Computed values

formula; symmetry; case; functional; remark; result; observed
Li2CdSiSe2Te2; C2; -; r²SCAN; -; average volume per atom 27.0 Å^3/atom; -
NaGaSSe; I212121; -; DFT-LDA; -; theoretical direct gap E_g,dir 2.117 eV; -
Li2ScSb; #123; -; PET-OMAD-S (machine-learned potential); -; minimum optical phonon frequency ω_min at the Γ point (imaginary modes negative) 100.0 cm^-1; -
Ca3N2; #164; biaxially strained by -1.2% in the (10-10) plane; r²SCAN; -; theoretical direct gap E_g,dir 2.610 eV; unstrained Ca3N2 (α, anti-bixbyite, Ia-3): band gap = 1.55 eV
Ti4ZnInN2; P-6m2; -; PET-MAD-S 1.6 (machine-learned potential); -; formation energy from the elements -1.21 eV atom⁻¹; -
Ru3CaB2; #191; -; MS-PBEl; -; formation energy from the elements -0.19 eV atom⁻¹; -
Al2Ni; #225; -; DFT-LDA; doubtful; mean density of states in a window of roughly ±0.4 eV centred on E_F 0.374 states/eV per atom; -
Ga2In2PAs3; #160; +3% biaxial strain parallel to (10-10), zero out-of-plane strain; PET-OMAD-S (machine-learned potential); without LO-TO splitting; highest phonon wavenumber at q = 0 (without LO–TO splitting) 296 cm^-1; -
L12 Ni3Ge; -; biaxially strained by -3% in the (111) plane; rSCAN; doubtful: the average over energy may be far from the value at the Fermi level itself, and can even change the other way; mean density of states in a window of roughly ±0.2 eV centred on E_F 0.541 states/eV per atom; -
InRhNbLi; #216; -; r²SCAN; -; formation energy from the elements -0.46 eV atom⁻¹; -
AgGeNS; C2/c; -; DFT-LDA; -; theoretical electronic band gap 0.54 eV; -
TlK2AsI6; #146; -; SevenNet-l3i5 (machine-learned potential); -; "C44 2.18 GPa; VRH Poisson's ratio 0.364; speed of sound (longitudinal, polycrystalline) 1.332 km s⁻¹; transverse sound velocity v_t of the polycrystalline aggregate 0.615 km s⁻¹; θ_D from elastic constants 56.56 K"; -
Fe3Si; Fm-3m; -3.6% uniaxial strain along [110], other dimensions held; DFT-LDA; -; "mean density of states in a window of roughly ±0.2 eV centred on E_F 1.063 states/eV per atom; average electron speed at the Fermi level 1.742 10⁵ m/s; spin polarization near the Fermi level 25.94 %; largest local magnetic moment (spin contribution) 2.386 μB"; unstrained Fe3Si (Cu2MnAl type, Fm-3m): ordered moment = 2.15 μB (for Fe, Fe II site)
Ba2SiGeSe6; #5; -; HISS; -; "directionally averaged hole effective mass (harmonic mean) 0.938 m_0; polycrystalline shear modulus in the Voigt-Reuss-Hill approximation 9.58 GPa; VRH Young's modulus 25.63 GPa; frequency of the highest optical mode at Γ in the computed cell 483.9 cm^-1; VRH Poisson's ratio 0.338; speed of sound (longitudinal, polycrystalline) 2.862 km s⁻¹"; -
Al4CuCo3; #123; -; optPBE-vdW; -; average volume per atom 12.1 Å^3/atom; -
HgVBr4; #12; -; r2SCAN+D3(BJ); not the ground state; magnetic moment 0.50 Bohr magnetons per atom; -
PbInScBr6; #149; -; GGA-PBEsol; -; average volume per atom 34.8 Å^3/atom; -
Mn2CoSn; F-43m; -1% biaxial strain in the (111) plane; r²SCAN; -; "unit-cell parameter a 6.179 Å; volumetric mass density 8.098 g/cm^3; average nearest-neighbour interatomic distance 2.660 Å; minimum first-shell distance around Sn 2.667 Å; longest Sn–X distance (X = first-shell neighbor) 2.700 Å; lattice strain Δd/d_0 of the (111) planes 0.769 %"; unstrained Mn2CoSn (F-43m): a = 6.059 Å (polycrystal, powder XRD)
ordered ZnSe0.4Te0.6; #160; -; MACE-MPA-0+D3(BJ) (machine-learned potential); -; average volume per atom 26.2 Å^3/atom; -
Ca8SeSTe6; #25; -; r²SCAN; -; "directionally averaged hole effective mass (harmonic mean) 0.405 m_0; frequency of the highest optical mode at Γ in the computed cell 245.2 cm^-1"; -
Co2RuW; #123; -; r²SCAN; -; average volume per atom 12.3 Å^3/atom; -
BaSc2Ag3; P4/mmm; on the lattice of BaY2Ag3; HSE; -; mean density of states in a window of roughly ±0.2 eV centred on E_F 0.877 states/eV per atom; -
Cu; #166; -; PET-OMAD-S (machine-learned potential); -; "polycrystalline shear modulus in the Voigt-Reuss-Hill approximation 52.98 GPa; VRH Young's modulus 142.4 GPa; E − E_fcc 4.83 meV per atom; VRH Poisson's ratio 0.344; speed of sound (longitudinal, polycrystalline) 4.889 km s⁻¹; transverse sound velocity v_t of the polycrystalline aggregate 2.385 km s⁻¹"; "Cu (Fm-3m): shear modulus = 48 GPa (bulk), Poisson's ratio = 0.36 (commercially pure), longitudinal speed of sound = 4800 m/s (298 K, approximate typical value), transverse speed of sound = 2.33 km/s (polycrystal); Cu (fcc, Fm-3m): Young's modulus = 125 GPa (298 K)"
RbGaGeBr6; P312; -; MACE-MPA-0 (machine-learned potential); -; formation energy from the elements -1.08 eV atom⁻¹; -
Au3B2; #167; -; r²SCAN; -; formation energy from the elements 0.55 eV atom⁻¹; -
CuTiZr2; #123; biaxially strained by +2% in the (100) plane; GGA-PBEsol; -; "mean density of states in a window of roughly ±0.2 eV centred on E_F 0.792 states/eV per atom; average electron speed at the Fermi level 2.870 10⁵ m/s; E(ε) − E(0) 8.741 meV per atom; average in-plane normal stress (+ tensile, − compressive) 3.788 GPa"; -
ZnGeO3; #15; -; GGA-PBEsol; -; formation energy from the elements -1.60 eV atom⁻¹; -
AgRu; #123; -; GGA-PBEsol; -; average volume per atom 15.0 Å^3/atom; -
VFeCoAl; F-43m; -; GGA-PBEsol; -; "volumetric mass density 7.054 g/cm^3; average nearest-neighbour interatomic distance 2.451 Å; unit-cell parameter a 5.661 Å; ⟨d_NN⟩ (Al site, 8-fold coordination) 2.451 Å"; -
CsSbO2; #15; -; GGA-PBEsol; -; theoretical direct gap E_g,dir 2.372 eV; -
AgCaGeSi2; #107; -; r²SCAN; -; (ρλ)_c 68.16 10⁻¹⁶ Ω m²; -
Li2CdSiSe4; I-4; -; HSE; -; "unit-cell parameter a 5.921 Å; c-axis length 11.11 Å; volumetric mass density 4.010 g/cm^3; average nearest-neighbour interatomic distance 2.400 Å; minimum first-shell distance around Si 2.279 Å; longest Si–X distance (X = first-shell neighbor) 2.279 Å"; -